Simulation summary

| Crystal | Space group | Case | experiment | Method | Remark | Result |
|---|---|---|---|---|---|---|
| P-Ti₃AlC | - | - | - | GGA-PBEsol | - | formation energy per atom -0.6 eV per atom |
| tetragonal Co2 Ni1 Ta1 | P4/mmm | - | - | PET-OMat-S (machine-learned potential) | - | lowest q = 0 optical phonon frequency ν_opt (minus sign if imaginary) 152.5 cm⁻¹ |
| tetragonal As1 Sc2 Se1 | P4/mmm | - | - | mBEEF | - | volume per atom 21 Å³/atom |
| rhombohedral Ga1 O4 Sc1 Zn1 | R3m | ε_biax = +0.75% in the (0001) plane | - | GGA-PBEsol | - | volume per atom 11 Å³/atom |
| orthorhombic Cu2 Ge1 S2 Te1 | Imm2 | - | - | r²SCAN | - | volume per atom 21 Å³/atom |
| Th3P4-type Hf₃N₄ | - | uniaxial strain ∥ [110]: +3% | unstrained Hf3N4 (I-43d): band gap 1.8 eV (at an unstated temperature, by x-ray absorption and emission) | LC-ωPBE | - | calculated lowest direct bandgap 6.768 eV |
| monoclinic ordered Y₃GeTe₁.₅Se₀.₅ | C2 | - | - | SevenNet-l3i5 (machine-learned potential) | - | volume per atom 28 Å³/atom |
| Zr2AlSb3 | P-4m2 | - | - | r²SCAN | - | volume per atom 23 Å³/atom |
| cubic AlAs | - | - | band gap 2.15 eV (300 K) | DFT-LDA | - | calculated band gap 1.6 eV |
| tetragonal ordered Mg₀.₅Zn₀.₅Lu | P4/mmm | - | - | GGA-PBEsol | - | lowest q = 0 optical phonon frequency ν_opt (minus sign if imaginary) 79.38 cm⁻¹; phonon resistivity ρ_ph perpendicular to c at T = 300 K 54.44 μΩ·cm; phonon-limited resistivity along the c axis at 300 K 35.41 μΩ·cm; electron-phonon coupling parameter 0.444; electronic mean free path at T = 300 K 3.665 nm |
| hexagonal Ag4 Pd1 Sr1 | P-6m2 | ε_biax = -1% in the (10-10) plane | - | r²SCAN | - | lowest q = 0 optical phonon frequency ν_opt (minus sign if imaginary) 56.87 cm⁻¹ |
| tetragonal Ge2 Pb1 Pt3 Ti3 | I-4m2 | - | - | GGA-PBEsol | - | formation energy per atom -0.8 eV per atom |
| tetragonal Ca3 Cu2 Mg1 | P4/mmm | ε_biax = -0.5% in the (100) plane | - | r2SCAN+D3(BJ) | - | mean density of states in a window of roughly ±0.2 eV centred on E_F 0.777 states/eV per atom; energy difference ΔE with respect to the unstrained lattice 0.232 meV/atom; half-trace of the in-plane stress tensor (compression negative) -0.316 GPa |
| wurtzite BP | P6₃mc | ε_biax = +1% in the (10-10) plane | unstrained BP (F-43m): volume 11.77 Å³/atom (diffraction) | r2SCAN+D3(BJ) | - | volume per atom 12 Å³/atom |
| tetragonal Au1 Ba4 Zn1 | P4/mmm | - | - | HSE | - | lowest q = 0 optical phonon frequency ν_opt (minus sign if imaginary) 20.71 cm⁻¹ |
| rhombohedral C1 Cr1 N1 Zr1 | R3m | - | - | GGA-PBEsol | not the ground state | v_L (polycrystal) 8.108 km s⁻¹; transverse elastic wave velocity in the polycrystal 4.846 km s⁻¹; θ_D from elastic constants 731.7 K |